Benchmark for Cs2BiWO4(PO4) (Ibca)

Volume
- measured: 18.49 Å³/atom (293 K, diffraction)
- calculated, r²SCAN: 18.73 Å³/atom